{"formula": "Na2LiAu3C6", "sg": "R32", "xc": "hybrid DFT (HSE06)", "theoretical minimum direct band gap [eV]": 2.973, "median energy of optical excitations [eV]": 6.441}
{"formula": "SbGaO2Se", "sg": "P4mm", "case": "-0.75% equibiaxial strain in (001)", "xc": "DFT (r2SCAN)", "median energy of optical excitations [eV]": 4.876}
{"formula": "scrutinyite (PbO2)", "case": "uniaxial [001] strain of -0.8%", "xc": "DFT (r2SCAN)", "volume [Å^3/atom]": 13.7, "expt.": "unstrained PbO2 (Pbcn): volume = 13.49 Å³/atom (diffraction)"}
{"formula": "ZrNbS4", "sg": "P2/m", "xc": "r²SCAN+D3(BJ)", "enthalpy of formation [eV per atom]": -1.53}
{"formula": "Au5AlP", "sg": "P4/mmm", "xc": "PET-OMat-S (machine-learned potential)", "remark": "without LO-TO splitting", "highest-frequency Γ mode without LO–TO splitting [1/cm]": 207}
{"formula": "ordered Ga0.2Al0.8N", "sg": "I4/m", "case": "uniaxial [100] strain of -1.5%", "xc": "DFT (PBEsol)", "volume [Å^3/atom]": 8.5}
{"formula": "URbF6", "sg": "R-3", "xc": "hybrid DFT (HSE06)", "enthalpy of formation [eV per atom]": -3.70, "expt.": "URbF6 (C2/m): formation enthalpy = -2720 kJ/mol (298.15 K, solution calorimetry)"}
{"formula": "fluorite-type SnO2", "sg": "Fm-3m", "xc": "DFT (PBEsol)", "volume [Å^3/atom]": 11.0, "expt.": "SnO2 (P42/mnm): volume = 11.92 Å³/atom (diffraction)"}
{"formula": "RbK5P2", "sg": "P3m1", "xc": "PBEsol+D3(BJ)", "remark": "doubtful: the gap is so narrow that the bands may be inverted", "directional harmonic mean hole mass ⟨1/m_h*⟩⁻¹ [m₀]": 1.546}
{"formula": "C20H16Br2", "sg": "P-1", "xc": "vdW-DF3-opt2", "CBM effective mass [m₀]": 1.75}
{"formula": "Sc2C", "sg": "P-3m1", "case": "-1.5% equibiaxial strain in (0001)", "xc": "DFT (LDA)", "volume [Å^3/atom]": 16.6}
{"formula": "Pd2Ni2Pt4Zn", "sg": "Imm2", "xc": "DFT (r2SCAN)", "volume [Å^3/atom]": 14.1}
{"formula": "VBr2I", "sg": "Ama2", "case": "spins up-up-down-down", "xc": "rev-vdW-DF2", "mean nearest-neighbour distance [Å]": 2.579}
{"formula": "ordered chalcopyrite SnZnP2", "case": "-1% equibiaxial strain in (001)", "xc": "PBEsol+D3(BJ)", "volume [Å^3/atom]": 21.4}
{"formula": "Mo2V4MnTi", "sg": "Pmmn", "case": "under biaxial strain of -2.4% in the (001) plane, other dimensions fixed", "xc": "DFT (r2SCAN)", "near-Fermi-level density of states (DOS, window half-width ≈ 0.4 eV) [states/eV per atom]": 0.983, "average in-plane normal stress (+ tensile, − compressive) [GPa]": -11.89}
{"formula": "hexagonal RuZrP", "case": "+0.5% equibiaxial strain in (11-20)", "xc": "DFT (r2SCAN)", "strain perpendicular to the (11-20) plane [%]": -0.431}